DFT results

Calculations on Nb3MoN4 in P-6m2 with r2SCAN yield a density of 8.39 g/cm³, an energy above competing phases of 25 meV/atom, a cohesive energy of 6.63 eV/atom and a states at Fermi level of 0.36 per eV per atom.
Calculations on Sc6N7 in P-3m1 with r2SCAN yield a density of 4.13 g/cm³, an energy above competing phases of 159 meV/atom, a cohesive energy of 6.29 eV/atom and a states at Fermi level of 0.14 per eV per atom.
Calculations on AgRhS2 in R3m with r2SCAN+rVV10 yield a density of 6.37 g/cm³, an energy above competing phases of 27 meV/atom and a cohesive energy of 4.21 eV/atom.
Calculations on ordered Sn0.75Ge0.25S in R3 with r2SCANh, of the electrons alone, at long wavelengths yield a refractive index of 3.152 and a birefringence of 0.036.
With r2SCAN, we obtain for CoNi7B8 in Cmm2 a bulk modulus of 283 GPa.
Calculations on YCrO4F in C2/m with r2SCAN yield a bulk modulus of 77 GPa.
Calculations on CsRb4SnP3 in P21/c with r2SCAN+rVV10 yield a volume of 33.9 Å³ per atom.
With Boltzmann transport in two models of scattering (r2SCAN's bands fitted to HSE06's, with spin-orbit coupling), we obtain for WSi2 in Fddd a two-signed Seebeck coefficient at 600 K of 67 μV/K.
Calculations on RhCuSi in Pnma with PBEsol yield a net magnetic moment of 0.00 μB per atom.
With PBEsol, we obtain for palladosilicide (Pd2Si) a volume of 13.9 Å³ per atom. In experiments on it, the volume is 13.94 Å³/atom (diffraction).
With r2SCAN, we obtain for CuAu3O6 in P1 a bulk modulus of 105 GPa.
Calculations on Pb4MgSe5 in I4 with r2SCAN+rVV10 yield a bulk modulus of 50 GPa.